Si4TiV(110) surface (F222), 4.0 Å thick
functional: PET-MAD-S 1.6 (machine-learned potential)
surface formation energy: 2.00 J m-2

IrLaSi3 (I4mm), Al-for-Si substitution (5-fold site), 3.7% Al doping
functional: DFT-PBEsol
near-Fermi-level density of states (DOS, window half-width ≈ 0.4 eV): 0.323 states/eV per atom

AsHgO6Sb (P312)
functional: DFT-PBE
density ρ: 7.002 g/cm3
⟨d_NN⟩: 1.956 angstrom
cell length a: 5.166 angstrom
unit-cell parameter c: 5.061 angstrom
average distance between As and its 6 nearest neighbours: 1.880 angstrom
average distance between Sb and its 6 nearest neighbours: 2.014 angstrom

tetragonal OSn, neutral O vacancy, in-plane strain: -0.75% biaxial, plane: (001), cell size: 32 atoms, μ_O at the O-rich limit
functional: vdW-DF
remark: doubtful: it includes the strain energy of another functional's geometry
defect formation enthalpy ΔH_f: 3.67 eV

3C-CSi(110) surface, 7.7-Å-thick slab passivated with hydrogen
functional: DFT-PBEsol
calculated band-gap energy: 1.93 eV
measured: bulk CSi (3C, F-43m): band gap = 2.36 eV (approximate)

Hg2PbS4Sn (Cmmm)
functional: DFT-PBEsol
average distance between Hg and its 6 nearest neighbours: 2.813 angstrom

α-WB (I41/amd)
functional: DFT-PBE
volume: 10.5 Å³ per atom
measured: volume = 10.27 Å³/atom (diffraction)

BiInSe3 (R3m), sheet, 2 layers
functional: PBE0@PBE
calculated minimum direct band gap: 2.004 eV